When a neutral Sc vacancy in ScIn2N3 in Immm (30-atom cell, from the pure elements) is calculated with GGA-PBEsol (remark: doubtful), the formation energy is 8.67 eV.

When Ga$_2$MnMo$_3$C$_2$ in P3m1 is calculated with GGA-PBEsol (remark: without LO-TO splitting), the highest zone-center phonon is 662 cm-1.

When Ga replacing Cd (site 2 of 4) in Zn$_2$Cd$_4$S$_3$Te$_3$ in P3m1 (1 in 12) is calculated with MS0 (remark: doubtful: the moment doesn't fit the electron count, so bands are partly filled on this k-mesh), the computed gap between filled and empty levels is 0.000 eV.

We ran vdW-DF-C09 on a two-dimensional structure of Pt$_2$Hf$_3$Se$_{10}$ in C2/m (2 layers) and found that its hole mass (harmonic mean over directions) is 0.420 m_e.

When Mo$_2$VNbF$_{12}$ in I4/mmm is calculated with r²SCAN (remark: not the ground state; doubtful: two programs disagree under PBEsol), the magnetic moment is 0.47 μB/atom.

We ran r²SCAN on BiBa$_6$K$_3$Sb$_2$O$_3$ in C2/m and found that its hole mass (harmonic mean over directions) is 0.219 m_e and its energy of mixing from KBa2BiO and KBa2SbO in the P4/mmm structure is 0.280 meV/atom.

We ran HISS on Cu$_5$Ag(010) surface in Amm2 (5.3 Å film) (remark: doubtful: it includes the strain energy of another functional's geometry) and found that its surface energy is 1.31 J/m2.

We ran MACE-MPA-0 (machine-learned potential) on VReCoPt in P2/m and found that its volume is 13.4 Å³/atom.

When NbLi$_2$O$_3$(010) surface in C2/m (4.4 Å film) is calculated with BEEF-vdW (remark: doubtful: it includes the strain energy of another functional's geometry), the surface energy is 1.64 J/m2.

We ran r²SCAN on Re replacing Ta in fergusonite gadolinium tantalate in C2/c (12.5% Re) and found that its net spin moment of the cell is 58 μB and its largest spin moment on one atom is 6.938 μB.

We ran GGA-PBEsol on Te replacing S in indium monosulfide in Pnnm (1 in 16) (remark: doubtful: it relaxed to a cell whose proportions differ from the given one's by over 8%) and found that its substitution energy is 0.86 eV.

When ordered Cd$_{0.25}$Zn$_{0.75}$S$_{0.5}$Te$_{0.5}$(11$\bar{2}$0) surface in P3m1 (8.3 Å film) is calculated with HSE, the computed smallest direct gap is 2.571 eV.

Experiment gives CuO (tenorite, C2/c) a work function of 5.3 eV. We ran WC on the (100) surface of CuO in I4/m (10.3 Å film) and found that its work function is 5.01 eV.

We ran r²SCAN on a neutral Cl vacancy (site 1 of 2) in Fr2AsCl5 in I4mm (32-atom cell) and found that its mean outward shift of the defect site's first shell of neighbours is -0.019 Å and its largest shift of a host atom is 0.064 Å.

We ran r²SCAN on Zn$_2$AgPd$_6$(001) surface in Fmmm (12.0 Å film) and found that its density of states within about 0.2 eV of the Fermi level is 0.523 states/eV per atom.

When a neutral Cu vacancy (next to 3 Al and 9 Cu) in PtCu3Al in R3m (35-atom cell, from the pure elements) is calculated with WC (remark: doubtful: it includes the strain energy of another functional's geometry), the formation energy is 1.45 eV.

We ran GGA-PBEsol on RhIrGe$_4$(110) surface in I4$_1$/amd (8.3 Å film) and found that its work function is 4.73 eV.

We ran HSE on a neutral Mo-on-W antisite in WMoC in P-3m1 (24-atom cell) and found that its density of states within about 0.4 eV of the Fermi level is 0.398 states/eV per atom.

When Al$_2$Au$_6$PdNi$_7$ in C2 is calculated with EAM (force field), the volume is 14.3 Å³/atom.

Experiment gives GeCu2O4 (I41/amd) an ordered moment of 0.89 μB (for Cu, 2 K, neutron powder diffraction). We ran revPBE0 on spinel GeCu$_2$O$_4$ and found that its computed widest gap near the Fermi level is 3.963 eV, its computed gap between filled and empty levels is 3.963 eV and its largest spin moment on one atom is 0.763 μB.

When the neutral F interstitial in ordered GaAs$_{0.6}$Sb$_{0.4}$ in Cm (30-atom cell, from the pure elements) is calculated with GGA-PBEsol (remark: doubtful), the formation energy is -2.09 eV.

When In substituting for Pd in MnP-type PdSi in Pnma (1 in 16) is calculated with GGA-PBEsol, the substitution energy is 3.16 eV.

We ran r²SCAN on W substituting for Nb (site 2 of 2) in Zr3TaNb2N6 in P3m1 (1 in 8) and found that its lattice constant a is 3.058 Å, its lattice constant c is 16.71 Å, its mean distance from the doped site to its 6 nearest neighbours is 2.201 Å and its change in volume per atom is -0.246 %.

When Hf substituting for Sc in MgScNiCu in F-43m (1 in 8) is calculated with MACE-MPA-0 (machine-learned potential), the substitution energy is 0.07 eV.